DFT results

Crystal  Space group  System  Theory  Remark  Result  lab value
Ir3Mg4  R-3m, No. 166  -  DFT-PBEsol  -  density of states within about 0.2 eV of the Fermi energy 0.825 states/eV per atom  -
vacancy-ordered double perovskite Rb2SeBr6  Fm-3m  at 4 GPa  DFT-HSE06  -  calculated band gap 2.15 eV  -
CdGePSb  I212121, No. 24  -  PBEsol+D3  doubtful: it includes the strain energy of another functional's geometry  formation energy from the elements 0.06 eV atom⁻¹  -
niccolite (NiAs)  -  -  DFT (LDA)  -  cell volume per atom 13.5 Å^3/atom  volume 14.07 Å³/atom (diffraction)
Ga4Al2PSb5  R3, No. 146  -4.5% (10-10) biaxial strain  DFT-PBEsol  -  cell volume per atom 25.7 Å^3/atom  -
Fe6InGa3Al2  Cm, No. 8  -  DFT-PBEsol  -  net magnetization 0.84 Bohr magnetons per atom  -
PbHg2ZnTe4  R3m, No. 160  -  DFT-PBEsol  -  cell volume per atom 27.4 Å^3/atom  -
Bi2OS2  P4/nmm  -  TASK  -  harmonic mean of the directional hole effective masses 0.204 mₑ  -
monoclinic Y2O3  C2/m  at 20 GPa  DFT-r2SCAN  -  unit-cell parameter a 13.06 Å; cell length b 3.437 Å; length of lattice vector c 8.316 Å; density ρ 6.093 g/cm3; nearest-neighbor distance averaged over all atoms 2.175 Å; smallest first-neighbour distance of oxygen 2.099 Å  Y2O3 (C2/m): a = 13.892, b = 3.494, c = 8.614 Å (synchrotron powder XRD, on the paper's own axes); Y2O3 (monoclinic, C2/m) at ambient pressure: density 5.41 g/cm³ (theoretical (X-ray) density)
DyAgCu4  F-43m, No. 216  +2% (111) biaxial strain, out-of-plane dimension fixed  DFT-r2SCAN  -  spin polarisation of the electronic states near the Fermi level -58.00 %; highest spin magnetic moment among all atomic sites 4.642 μ_B  -
CaLaPt2Si4  Amm2  -  DFT-PBEsol  -  density of states within about 0.2 eV of the Fermi energy 0.389 states/eV per atom; arithmetic mean of the Voigt and Reuss shear moduli 51.82 GPa; Young's modulus (Voigt–Reuss–Hill average) 135.5 GPa; Poisson's ratio (Voigt–Reuss–Hill average) 0.307; polycrystalline longitudinal elastic wave velocity v_l 4.975 km s⁻¹; isotropic aggregate V_S 2.625 km s⁻¹  -
WTiS2Se2  P3m1, No. 156  with the lattice vectors of WZrS2Se2  rev-vdW-DF2  -  density of states within about 0.2 eV of the Fermi energy 0.401 states/eV per atom  -
Fe3Ge  Fm-3m  +1.5% uniaxial strain along [111]  DFT-PBEsol  -  unit-cell parameter a 5.649 Å; density ρ 8.850 g/cm3; nearest-neighbor distance averaged over all atoms 2.436 Å; smallest first-neighbour distance of germanium 2.436 Å; distance from germanium to the furthest atom in its first coordination sphere 2.477 Å; mean transverse normal strain -0.351 %  Fe3Ge (Fm-3m): a = 5.77 Å (nanostructure, HAADF-STEM)
HfPtTe4  C2/m, No. 12  -  HSE06+D3(BJ)  -  calculated band gap 0.00 eV  -
SnZr2Se3Te3  P3m1, No. 156  -  DFT-HSE06  doubtful: it includes the strain energy of another functional's geometry  formation energy from the elements -0.91 eV atom⁻¹  -
C22H24S2  P-1  -  GAM  -  calculated E_g^dir 2.783 eV  -